Simulation summary

With r²SCAN+rVV10, we obtain for tetragonal K<sub>2</sub>CoIO<sub>6</sub> [I4/mmm] a maximum magnetic moment on an individual atom of 2.76 μ_B and a magnetic polarization J of 0.00 T.

With r²SCAN+rVV10, we obtain for monoclinic nickel chromate [P2/c] a maximum magnetic moment on an individual atom of 1.43 μ_B, a magnetic polarization J of 0.00 T and an energy of the lowest non-ferromagnetic order relative to the ferromagnetic state of -16 meV per magnetic atom.

Calculations on rhombohedral CaMgP<sub>2</sub> [R-3m] with DFT (r2SCAN) (remark: the magnetic order is undecided) yield a maximum magnetic moment on an individual atom of 0.21 μ_B, a magnetic polarization J of 0.00 T, an abs((N_↑ − N_↓)/(N_↑ + N_↓)) at E<sub>F</sub> of 0.0 % and an energy of the lowest non-ferromagnetic order relative to the ferromagnetic state of -3 meV per magnetic atom.

Calculations on Ba2BiMgO6 [Fm-3m] with DFT (r2SCAN) yield a maximum magnetic moment on an individual atom of 0.17 μ_B, a magnetic polarization J of 0.08 T, an abs((N_↑ − N_↓)/(N_↑ + N_↓)) at E<sub>F</sub> of 100 % and an energy of the lowest non-ferromagnetic order relative to the ferromagnetic state of 8 meV per magnetic atom.

With DFT (r2SCAN), we obtain for tetragonal CsMn<sub>2</sub>P<sub>2</sub> [I4/mmm] a maximum magnetic moment on an individual atom of 3.50 μ_B, a magnetic polarization J of 0.00 T, an abs((N_↑ − N_↓)/(N_↑ + N_↓)) at E<sub>F</sub> of 0.0 % and an energy of the lowest non-ferromagnetic order relative to the ferromagnetic state of -258 meV per magnetic atom. As measured, it has an ordered moment of 2.94 μB (for Mn, at 3.5 K, by neutron diffraction, on a powder).

With DFT (r2SCAN), we obtain for LiCaCu2N2 [P-4m2] (remark: the magnetic order is undecided) a maximum magnetic moment on an individual atom of 0.23 μ_B, a magnetic polarization J of 0.15 T, an abs((N_↑ − N_↓)/(N_↑ + N_↓)) at E<sub>F</sub> of 98 % and an energy of the lowest non-ferromagnetic order relative to the ferromagnetic state of 2 meV per magnetic atom.

With DFT (r2SCAN), we obtain for tetragonal Ba<sub>2</sub>MnZn<sub>2</sub>As<sub>2</sub>O<sub>2</sub> [I4/mmm] (remark: the magnetic order is undecided) a maximum magnetic moment on an individual atom of 3.99 μ_B, a magnetic polarization J of 0.00 T, an abs((N_↑ − N_↓)/(N_↑ + N_↓)) at E<sub>F</sub> of 0.0 % and an energy of the lowest non-ferromagnetic order relative to the ferromagnetic state of -3 meV per magnetic atom.

With DFT (r2SCAN), we obtain for rhombohedral NaZr<sub>2</sub>Te<sub>3</sub> [R3m] (remark: the magnetic order is undecided) a maximum magnetic moment on an individual atom of 0.09 μ_B, a magnetic polarization J of 0.02 T, an abs((N_↑ − N_↓)/(N_↑ + N_↓)) at E<sub>F</sub> of 57 % and an energy of the lowest non-ferromagnetic order relative to the ferromagnetic state of 1 meV per magnetic atom.

With DFT (r2SCAN), we obtain for Heusler Cu<sub>2</sub>MnIn a maximum magnetic moment on an individual atom of 3.98 μ_B, a magnetic polarization J of 0.80 T, an abs((N_↑ − N_↓)/(N_↑ + N_↓)) at E<sub>F</sub> of 23 % and an energy of the lowest non-ferromagnetic order relative to the ferromagnetic state of 54 meV per magnetic atom. In experiments on Cu2MnIn (Fm-3m), the saturation magnetisation is 0.77 T (low temperature, T to 0 K).

With DFT (r2SCAN), we obtain for BaCrSe2 [Cmcm] a maximum magnetic moment on an individual atom of 3.32 μ_B, a magnetic polarization J of 0.00 T and an energy of the lowest non-ferromagnetic order relative to the ferromagnetic state of -191.8 meV per magnetic atom.

With DFT (r2SCAN), we obtain for cubic TiNb<sub>2</sub>Re [Fm-3m] a maximum magnetic moment on an individual atom of 0.61 μ_B, a magnetic polarization J of 0.00 T, an abs((N_↑ − N_↓)/(N_↑ + N_↓)) at E<sub>F</sub> of 0.0 % and an energy of the lowest non-ferromagnetic order relative to the ferromagnetic state of -12.5 meV per magnetic atom.

With DFT (r2SCAN), we obtain for tetragonal Ti<sub>2</sub>Cu<sub>2</sub>Ga [P4/mbm] a maximum magnetic moment on an individual atom of 0.32 μ_B, a magnetic polarization J of 0.00 T, an abs((N_↑ − N_↓)/(N_↑ + N_↓)) at E<sub>F</sub> of 0.0 % and an energy of the lowest non-ferromagnetic order relative to the ferromagnetic state of -7 meV per magnetic atom.

Calculations on chalcopyrite copper iron selenide with DFT (r2SCAN) yield a maximum magnetic moment on an individual atom of 3.43 μ_B and a magnetic polarization J of 0.00 T.

With DFT (r2SCAN), we obtain for CuAsSe3 [P-31m] a maximum magnetic moment on an individual atom of 0.24 μ_B, a magnetic polarization J of 0.00 T, an abs((N_↑ − N_↓)/(N_↑ + N_↓)) at E<sub>F</sub> of 0.0 % and an energy of the lowest non-ferromagnetic order relative to the ferromagnetic state of -4.4 meV per magnetic atom.

Calculations on HfMnB4 [P6/mmm] with DFT (r2SCAN) yield a maximum magnetic moment on an individual atom of 2.91 μ_B, a magnetic polarization J of 0.00 T, an abs((N_↑ − N_↓)/(N_↑ + N_↓)) at E<sub>F</sub> of 0.0 % and an energy of the lowest non-ferromagnetic order relative to the ferromagnetic state of -163 meV per magnetic atom.

Calculations on cubic TlMnCrCl<sub>6</sub> [F-43m] with r²SCAN+U+rVV10 yield a maximum magnetic moment on an individual atom of 4.41 μ_B, a magnetic polarization J of 0.41 T and an energy of the lowest non-ferromagnetic order relative to the ferromagnetic state of 23 meV per magnetic atom.